We ran r2SCAN meta-GGA on an atomically thin sheet of ordered AlTe0.5Se0.5 and found that its lattice parameter along the a axis is 3.929 Å and its thickness between the outermost atoms is 4.966 Å.

We ran rev-vdW-DF2 on Cr substituting for W in TaWS3Te (space group P3m1) (1 in 4) (remark: doubtful) and found that its lattice parameter along the a axis is 3.328 Å, its c lattice constant is 12.53 Å, its doped-site bond distance d_avg, averaged over the 6 nearest neighbours is 2.504 Å and its relative variation of the volume per atom is -1.016 %.

When PtNi3Si4 (space group Pm, no. 6) is calculated with DFT (PBE), the lattice parameter along the a axis is 5.276 Å, the b is 3.438 Å and the c lattice constant is 5.750 Å.

We ran PBE+D3(BJ) on an iodine atom occupying a selenium lattice site (site 2 of 7) in ordered WSe1.75Te0.25 (space group P3m1, no. 156) (1 in 21) and found that its lattice parameter along the a axis is 3.308 Å, its c lattice constant is 26.00 Å, its doped-site bond distance d_avg, averaged over the 3 nearest neighbours is 2.760 Å and its relative variation of the volume per atom is 0.802 %.

When ferroelectric orthorhombic HfO2 is calculated with DFT (PBE), the lattice parameter along the a axis is 5.287 Å, the b is 5.073 Å, the c lattice constant is 5.101 Å, the crystal density is 10.22 g/cm^3, the mean distance to the closest neighbouring atom is 2.082 Å and the shortest interatomic contact is 2.054 Å. Measurements on HfO2 (phase not stated) find a density of 10.108 g/cm³ (X-ray diffraction).

We ran DFT (PBEsol) on a nitrogen atom occupying an oxygen lattice site (next to 1 Ge) in Ni4TiGeO8 (space group F-43m, no. 216) (3.12% N) (remark: not the ground state) and found that its lattice parameter along the a axis is 8.226 Å, its average distance from the dopant atom to the nearest neighboring atom is 1.881 Å and its relative variation of the volume per atom is -0.252 %.

We ran DFT (PBE) on Mn substituting for Fe in Fe (space group I4/mmm) (1 in 32) and found that its lattice parameter along the a axis is 2.425 Å, its c lattice constant is 3.663 Å, its doped-site bond distance d_avg, averaged over the 12 nearest neighbours is 2.486 Å and its relative variation of the volume per atom is -0.020 %.

We ran DFT (PBEsol) on Mg2ZnO3 (space group P21/m, no. 11) and found that its lattice parameter along the a axis is 5.174 Å, its b is 2.996 Å, its c lattice constant is 7.329 Å, its crystal density is 4.735 g/cm^3, its mean distance to the closest neighbouring atom is 2.104 Å and its lattice parameter β (conventional cell) is 90.07 degrees.

When In substituting for Hf in HfZrO4 (space group Pban) (1 in 4) is calculated with r2SCAN meta-GGA, the lattice parameter along the a axis is 5.115 Å, the b is 5.194 Å, the c lattice constant is 5.106 Å, the doped-site bond distance d_avg, averaged over the 4 nearest neighbours is 2.113 Å and the relative variation of the volume per atom is 1.649 %.

We ran r2SCAN meta-GGA on an arsenic atom occupying a tellurium lattice site (site 4 of 6) in ordered Mg0.5Cd0.5Te (space group P3m1, no. 156) (1 in 18) and found that its lattice parameter along the a axis is 4.570 Å, its c lattice constant is 22.60 Å, its doped-site bond distance d_avg, averaged over the 4 nearest neighbours is 2.608 Å and its relative variation of the volume per atom is -1.303 %.

When a chlorine atom occupying a phosphorus lattice site in LiFeP (space group P4/nmm, no. 129) (1 in 8) is calculated with DFT (PBEsol), the lattice parameter along the a axis is 3.673 Å, the c lattice constant is 5.825 Å, the doped-site bond distance d_avg, averaged over the 4 nearest neighbours is 2.167 Å and the relative variation of the volume per atom is 0.001 %.

When an aluminum atom occupying a zinc lattice site in LiNbO3-type ZnTiO3 (12.5% Al) is calculated with DFT (PBEsol), the lattice parameter along the a axis is 5.053 Å, the c lattice constant is 13.72 Å, the doped-site bond distance d_avg, averaged over the 6 nearest neighbours is 1.931 Å and the relative variation of the volume per atom is -0.797 %.

We ran DFT (PBE) on cuprite-type Ag2O and found that its lattice parameter along the a axis is 4.810 Å, its crystal density is 6.915 g/cm^3, its mean distance to the closest neighbouring atom is 2.083 Å and its shortest interatomic contact is 2.083 Å. In the lab, it shows a = 4.74 Å (C3 (cuprite type), diffraction) and a density of 7.14 g/cm³ (298 K).

When MoP (space group P63/mmc) is calculated with DFT (PBEsol), the lattice parameter along the a axis is 3.197 Å, the c lattice constant is 6.403 Å, the crystal density is 7.439 g/cm^3, the mean distance to the closest neighbouring atom is 2.443 Å and the shortest interatomic contact is 2.443 Å. Measurements on MoP (P-6m2) find a density of 7.34 g/cm³.

We ran DFT (PBE) on K2PtF6 (space group P-3m1, no. 164) and found that its lattice parameter along the a axis is 5.900 Å and its c lattice constant is 4.750 Å. When it is measured, a = 5.778, c = 4.635 Å (298 K, powder X-ray diffraction).

We ran PBE+D3(BJ) on ordered Sb2S1.5Se1.5 (space group Pm, no. 6) and found that its lattice parameter along the a axis is 11.14 Å, its b is 3.915 Å and its c lattice constant is 11.39 Å.

We ran DFT (PBE) on ordered In0.5Al0.5P (space group P-4m2, no. 115) and found that its lattice parameter along the a axis is 4.043 Å and its c lattice constant is 5.732 Å.

We ran PBE+D3(BJ) on WReS4 (space group Cm, no. 8) and found that its lattice parameter along the a axis is 12.20 Å, its b is 3.128 Å, its c lattice constant is 5.451 Å, its crystal density is 8.048 g/cm^3, its mean distance to the closest neighbouring atom is 2.390 Å and its lattice parameter β (conventional cell) is 98.75 degrees.

We ran DFT (PBEsol) on 3R-CuAlO2 and found that its lattice parameter along the a axis is 2.851 Å and its c lattice constant is 16.93 Å. When it is measured, a = 2.86, c = 16.94 Å (3-layer polytype, powder).

When FeCoO4 (space group P2/m, no. 10) is calculated with PBE+D3(BJ), the lattice parameter along the a axis is 4.802 Å, the b is 2.810 Å, the c lattice constant is 4.862 Å, the crystal density is 4.801 g/cm^3, the mean distance to the closest neighbouring atom is 1.875 Å and the lattice parameter β (conventional cell) is 109.5 degrees.

When ordered Sn0.5Si0.5O2 (space group Pmn21, no. 31) is calculated with DFT (PBE), the lattice parameter along the a axis is 2.985 Å, the b is 9.176 Å, the c lattice constant is 4.479 Å, the crystal density is 5.706 g/cm^3, the mean distance to the closest neighbouring atom is 1.879 Å and the average distance between Sn and its 6 nearest neighbours is 2.049 Å.

We ran rVV10 on Sb substituting for Nb in NbWS4 (space group P-6m2) (1 in 4) and found that its lattice parameter along the a axis is 3.339 Å, its c lattice constant is 12.36 Å, its doped-site bond distance d_avg, averaged over the 6 nearest neighbours is 2.641 Å and its relative variation of the volume per atom is 3.107 %.

When Ga2S2Te (space group I41md, no. 109) is calculated with DFT (PBEsol), the lattice parameter along the a axis is 7.079 Å and the c lattice constant is 10.15 Å.

We ran r2SCAN meta-GGA on NaCl-type HfC and found that its lattice parameter along the a axis is 4.634 Å. Measurements on it find a = 4.64 Å (powder, X-ray diffraction).

We ran PBE+D3(BJ) on VS2 (space group P-3m1, no. 164) and found that its lattice parameter along the a axis is 3.140 Å, its c lattice constant is 5.608 Å, its crystal density is 3.990 g/cm^3, its mean distance to the closest neighbouring atom is 2.332 Å and its mean layer spacing is 5.608 Å. Experiment gives it a = 3.22 Å.

When PdSeS (space group Pca21, no. 29) is calculated with DFT (PBEsol), the lattice parameter along the a axis is 5.720 Å, the b is 5.629 Å, the c lattice constant is 7.373 Å, the crystal density is 6.083 g/cm^3, the mean distance to the closest neighbouring atom is 2.278 Å and the shortest interatomic contact is 2.252 Å.

When RuIrSi2 (space group P4/mmm, no. 123) is calculated with r2SCAN meta-GGA, the lattice parameter along the a axis is 2.988 Å and the c lattice constant is 5.730 Å.

When Pt3Au2Ag (space group Amm2, no. 38) is calculated with DFT (PBEsol), the lattice parameter along the a axis is 4.762 Å, the b is 2.772 Å and the c lattice constant is 14.43 Å.

When a lead atom occupying a germanium lattice site in GeSi3C3Sn (space group P3m1, no. 156) (1 in 4) is calculated with DFT-LDA, the lattice parameter along the a axis is 3.297 Å, the c lattice constant is 11.79 Å, the doped-site bond distance d_avg, averaged over the 4 nearest neighbours is 2.717 Å and the relative variation of the volume per atom is 0.804 %.

When KNi2S2 (space group I4/mmm, no. 139) is calculated with DFT (PBE), the lattice parameter along the a axis is 3.826 Å, the c lattice constant is 12.58 Å, the crystal density is 3.980 g/cm^3, the mean distance to the closest neighbouring atom is 2.474 Å and the shortest interatomic contact is 2.261 Å. In experiments on KNi2S2 (I4/mmm), a = 3.791, c = 12.829 Å (diffraction).

We ran DFT (PBE) on L10 PtPd (space group P4/mmm) (under -0.75% of biaxial strain in the (001) plane) and found that its lattice parameter along the a axis is 2.772 Å and its c lattice constant is 3.986 Å.

When a cadmium atom occupying an indium lattice site in InAlO3 (space group R3c, no. 161) (1 in 8) is calculated with DFT-LDA, the lattice parameter along the a axis is 5.104 Å, the c lattice constant is 13.18 Å, the doped-site bond distance d_avg, averaged over the 6 nearest neighbours is 2.260 Å and the relative variation of the volume per atom is 0.129 %.